Crystal & Space group & System & Theory & Remark & Result & experiment \\
\hline
VTaSi & Fmmm, No. 69 & spin-paired calculation & r2SCAN & - & E_form -0.47 eV/atom & - \\
CsLi₂O₃H₃ & Cmcm, No. 63 & - & HSE06 & - & computed direct band gap 5.80 eV & - \\
Zn₅SeS₄ & I4̄m2, No. 119 & - & HSE06 & - & computed direct band gap 3.05 eV & - \\
LiYF4 & I41/a & gap: G0W0 & the Bethe-Salpeter equation (on r2SCAN's bands) & - & S_1 exciton binding energy (BSE) 2.651 eV; energy offset ΔE of the lowest optically bright exciton from the lowest singlet state 34 meV; energy spacing from the lowest singlet exciton (S_1) to the first nondark one 34 meV; total oscillator strength density of the lowest-lying bright exciton 0.43 per nm³; f_osc (first bright exciton, optimal polarization) 0.6 per nm³; energy of the lowest singlet exciton relative to the lowest triplet 155.7 meV & - \\
Er2Cu(SeO4)2(TeO3)2 & P-1 & - & r2SCAN+U & - & shear modulus G 23 GPa; E 59 GPa & - \\
Ti₂In₂O₇ & C2/m, No. 12 & - & r2SCAN & - & shear modulus G 46 GPa; E 124 GPa & - \\
Co₂BiO₆ & P3̄1m, No. 162 & - & r2SCAN & - & shear modulus G 87 GPa; E 213 GPa & - \\
(0 0 1)-oriented Ti₂Sr₂BaO₇ surface & I4/mmm, No. 139 & - & r2SCAN & - & ionization potential (IP) 3.94 eV & - \\
SiAsTe₃ & R3̄, No. 148 & - & r2SCAN+rVV10 & - & calculated density 5.43 g/cm³; energy above the convex hull of competing phases 2 meV per atom; atomisation energy per atom 3.13 eV/atom & - \\
NbMnSi & P-62m & - & r2SCAN+rVV10 & - & magnetic moment 0.00 μ_B/atom & - \\
D019 InNi₃ & - & - & r2SCAN & - & computed band gap E_g 0.00 eV & band gap = 0 eV (a metal, no gap) \\
Zn₂CdMgTe₄ & I4̄, No. 82 & - & r2SCAN & - & bulk elastic modulus 44 GPa & - \\
Ca₅P₈ & C2/m, No. 12 & - & r2SCAN & - & computed band gap E_g 1.41 eV & - \\
(0 0 1)-oriented Gd(C₆H₄O₃N)(SO₄)·2H₂O surface & P1̄, No. 2 & - & r2SCAN+rVV10 & perhaps lowered by a distortion & γ_surf 0.31 J/m2 & - \\
cadmoselite (cadmium selenide) & - & - & r2SCAN+rVV10 & - & bulk elastic modulus 54 GPa & bulk modulus = 54 GPa (polycrystal, 298 K) \\
Mn₄Cu₃SrO₁₂ & Im3̄, No. 204 & - & r2SCAN+U & - & shear modulus G 131 GPa; E 327 GPa & - \\
Al₃Mn & P6̄m2, No. 187 & spin-paired calculation & r2SCAN & - & E_form -0.03 eV/atom & Al3Mn (phase not stated): formation enthalpy = -15.3 kcal/mol (298 K) \\
(1 0 5)-oriented Gd₂Ba₃O₇ surface & I4/mmm, No. 139 & - & r2SCAN & - & γ_surf 0.71 J/m2 & - \\
BiAsTeSe₂ & R3m, No. 160 & - & HSEsol & - & computed direct band gap 0.78 eV; calculated density 6.90 g/cm³; energy above the convex hull of competing phases 17 meV per atom & - \\
K2Al2Sb2O7 & P-3m1 & - & r2SCAN & - & shear modulus G 27 GPa; E 69 GPa & - \\
Magnéli phase tetravanadium heptoxide & - & - & r2SCAN & - & calculated density 4.76 g/cm³; energy above the convex hull of competing phases -4 meV per atom; atomisation energy per atom 6.18 eV/atom; total DOS at the Fermi energy 0.34 per eV per atom & cohesive energy = 6.0567 eV per atom (triclinic, 0 K) \\
Ca3FeRhO6 & R-3c & - & r2SCAN & - & calculated density 4.79 g/cm³; energy above the convex hull of competing phases 15 meV per atom; atomisation energy per atom 5.42 eV/atom & - \\
CrCeGe₃ & P6₃/mmc, No. 194 & - & r2SCAN+DMFT at 600 K with a fixed double counting and no 4f levels on trivalent Ce, paramagnetic & - & PM-state E_gap (DMFT) 0.0 eV; equal-time local moment from DMFT 2.65 Bohr magnetons; long-time local moment from DMFT 1.90 Bohr magnetons & band gap = 0 eV (a metal, no gap) \\
BaLa8CoSi6O26 & P3 & - & r2SCAN & - & computed band gap E_g 2.09 eV & - \\